DFT results

According to DFT (PBEsol), tetragonal Nb2MoRu9 (P4/mmm) (under 2 GPa) has a volume of 14.2 Å³ per atom.
At the DFT (PBEsol) level, SnSiO4 (Cmmm) (+1.5% biaxial strain in the (010) plane) shows a volume of 10.2 Å³ per atom.
At the PBE+D3(BJ) level, MgSn7O8 (I4mm) shows a volume of 17.4 Å³ per atom.
At the MACE-MPA-0 (machine-learned potential) level, tetragonal La2CoCuSb4 (P-4m2) ((001) biaxial strain, ε = -0.75%) shows a volume of 24.8 Å³ per atom.
According to DFT (PBEsol), trigonal Ga3Sc2AlPN5 (P3) ((11-20) biaxial strain, ε = +4.5%) has a volume of 14.0 Å³ per atom.
According to PET-OMat-S (machine-learned potential), rhombohedral ordered GaAs0.4Sb0.6 (R3m) has a volume of 27.5 Å³ per atom.
At the DFT (PBE) level, delta-VN shows a volume of 8.7 Å³ per atom. In the lab, it shows a volume of 8.79 Å³/atom (diffraction).
According to DFT (PBE), monoclinic CuInW2O8 (P2) has a volume of 12.1 Å³ per atom. Measurements on CuInW2O8 (C2/c) find a volume of 11.68 Å³/atom (diffraction).